Task: estimate the r2SCAN result for MgHgZn2S4 (I-42m).
Answer: net magnetic moment μ 0.00 μ_B/atom

Task: estimate the r²SCAN+U result for FeCuPr₂O₆ (P2₁/c).
Answer: formation energy from the elements -2.54 eV per atom

Task: estimate the r²SCAN, at 300 K with vibrations result for Ba4Au3Si20 (Pm-3n).
Answer: phonon-corrected volume V at 300 K from the r2SCAN meta-GGA 21.39 Å3/atom
As measured, it has a volume of 20.96 Å³/atom (diffraction).

Task: estimate the r2SCAN result for NaCaBeSi2O6F (P212121).
Answer: net magnetic moment μ 0.00 μ_B/atom